First-principles data

RbTlPb2Cl6 [R3, No. 146] was studied in PBEsol, where its lattice parameter a equals 7.750 Å, its unit-cell parameter c equals 19.20 Å, its density ρ equals 4.573 g/cc and its mean nearest-neighbor separation equals 2.916 Å.

KLaSnF6 [P3] was studied in r2SCAN (remark: without LO-TO splitting), where its top zone-centre optical mode equals 395 cm^-1.

Within HSEsol, VIr7 [Fm-3m, No. 225] is found to have a Hill-averaged Poisson ratio of 0.217, a polycrystalline longitudinal sound velocity of 6.052 km/s, a shear sound speed (polycrystalline) of 3.637 km/s and a ΘD (elastic) of 502.3 K.

Within PET-OMAD-S (machine-learned potential), BAl3P3As [Pmm2, No. 25] is found to have a ΔHf of -0.31 eV atom⁻¹.

CsKAgSb [P21/m] (-3.6% biaxial strain in the (001) plane, other dimensions held) was studied in PBEsol, where its elastic strain energy equals 12.29 meV atom⁻¹ and its ⟨σ∥⟩ (tension positive) equals -1.655 GPa.

Within HSE06+D3(BJ), Hf2PtSe3Te3 [Cm, No. 8] (under uniaxial strain of -3% in the [010] direction, other dimensions fixed) is found to have a calculated band gap of 0.55 eV.

Within r2SCAN, Ti3TaSn2 [P-3m1, No. 164] is found to have a ρ(300 K) of 74.9 μΩ cm.

SnPb3Te4 [Pm-3m, No. 221] was studied in r2SCAN+rVV10 (remark: doubtful: it includes the strain energy of another functional's geometry), where its ΔHf equals -0.44 eV atom⁻¹.

Within PBEsol, LuTi2Co3 [P4/mmm, No. 123] is found to have a density of electronic states g(E) within roughly 0.4 eV on either side of the Fermi level of 0.908 states/eV per atom, a spin polarization near the Fermi level of -2.12 % and a largest atomic spin magnetic moment of 0.245 Bohr magnetons.

ordered Ga0.25In0.75As0.5P0.25Sb0.25 [Cm, No. 8] was studied in PET-OMat-S (machine-learned potential), where its cell volume per atom equals 28.9 Å³ per atom.

reidite (ZrSiO4) ((001) in-plane biaxial strain of +0.8%) was studied in PBEsol, where its cell volume per atom equals 9.9 Å³ per atom. As measured, unstrained ZrSiO4 (I41/a) has a volume of 10.09 Å³/atom (diffraction).

TiMo3S2Se6 [P3m1, No. 156] was studied in MS-PBEl, where its density of electronic states g(E) within roughly 0.4 eV on either side of the Fermi level equals 0.122 states/eV per atom.

ordered Cs1.5Rb0.5Te [P-4m2, No. 115] ((001) in-plane biaxial strain of +0.75%) was studied in r2SCAN+D3(BJ), where its elastic strain energy equals 0.361 meV atom⁻¹ and its ⟨σ∥⟩ (tension positive) equals 0.135 GPa.

Heusler YCu2In [Fm-3m] was studied in PET-MAD-S 1.6 (machine-learned potential), where its cell volume per atom equals 18.0 Å³ per atom. Experiment gives YCu2In (Fm-3m) a volume of 17.98 Å³/atom (diffraction).

Sr3VPO8 [R3m, No. 160] was studied in vdW-DF-cx, where its calculated band gap equals 3.70 eV.

InAl6N7 [R3m, No. 160] (-0.5% uniaxial strain parallel to [0001]) was studied in r2SCAN, where its lattice parameter a equals 3.149 Å, its unit-cell parameter c equals 54.17 Å, its density ρ equals 4.014 g/cc, its mean nearest-neighbor separation equals 1.893 Å, its d_min(Al–first shell) equals 1.851 Å and its longest Al bond length in the first coordination shell equals 1.919 Å.